{"formula": "KTlZn2As2", "sg": "No. 164", "case": "using the KTlZn2P2 cell parameters", "xc": "SCAN", "hole conductivity effective mass (directional harmonic mean) [m_e]": 0.153}
{"formula": "Sn3Si3C4Ge2", "sg": "No. 156", "case": "at 1 GPa", "xc": "r²SCAN", "cell length a [Å]": 3.358, "c-axis length [Å]": 20.51, "crystallographic density D_x [g/cm3]": 5.252, "⟨d_NN⟩ [Å]": 2.064}
{"formula": "Se", "sg": "R-3m", "xc": "r²SCAN+D3(BJ)", "remark": "doubtful", "cell length a [Å]": 5.135}
{"formula": "C4H8N2OS", "sg": "No. 14", "expt.": "volume = 10.29 Å³/atom (298 K, diffraction)", "xc": "sX-LDA", "volume [Å³/atom]": 9.0}
{"formula": "PbCd2S3", "sg": "No. 15", "xc": "HSE06", "calculated energy gap [eV]": 1.07}
{"formula": "Ga4TeSeS2", "case": "two-dimensional (2D) nanosheet, -0.75% uniaxial strain along the shortest lattice vector", "xc": "MS2", "remark": "doubtful", "VBM depth below vacuum [eV]": 5.56}
{"formula": "Ir2NiSn", "sg": "No. 123", "xc": "MACE-MPA-0 (machine-learned potential)", "ΔE_f [eV/atom]": -0.05}
{"formula": "Sr3Ca3HfO8", "sg": "No. 12", "case": "ε_[001] = -1%, uniaxial", "xc": "HSE06", "cell length a [Å]": 9.809, "unit cell dimension b [Å]": 9.878, "c-axis length [Å]": 6.835, "crystallographic density D_x [g/cm3]": 4.806, "⟨d_NN⟩ [Å]": 2.287, "minimum first-shell distance around Hf [Å]": 2.085}
{"formula": "SiPH6F", "sg": "No. 160", "xc": "RS-DDH", "calculated energy gap [eV]": 8.15}
{"formula": "Sr3MoO6", "sg": "No. 12", "case": "ε_[010] = -0.75%, uniaxial", "xc": "HSE06", "calculated energy gap [eV]": 3.66}
{"formula": "Ta3WAl12", "sg": "No. 71", "case": "ε_biax = +1% in the (001) plane", "xc": "SevenNet-l3i5 (machine-learned potential)", "E_strained − E_unstrained [meV/atom]": 2.131, "direction-averaged in-plane stress σ_ip (positive for tension) [GPa]": 2.126}
{"formula": "Ge3SiC2", "sg": "No. 1", "case": "at 5 GPa", "xc": "PET-OMAD-S (machine-learned potential)", "volume [Å³/atom]": 14.1}
{"formula": "CuNiO2", "sg": "No. 15", "xc": "r²SCAN", "net magnetic moment μ [μ_B/atom]": 0.25}
{"formula": "Y3Co2Zn4", "sg": "No. 174", "xc": "AM05", "calculated energy gap [eV]": 0.00}
{"formula": "KAgHgS2", "sg": "P1", "xc": "r²SCAN", "remark": "doubtful: it includes the strain energy of another functional's geometry", "ΔE_f [eV/atom]": -0.59}
{"formula": "PuSe", "sg": "No. 221", "xc": "LDA", "Debye temperature (elastic) [K]": 232.7}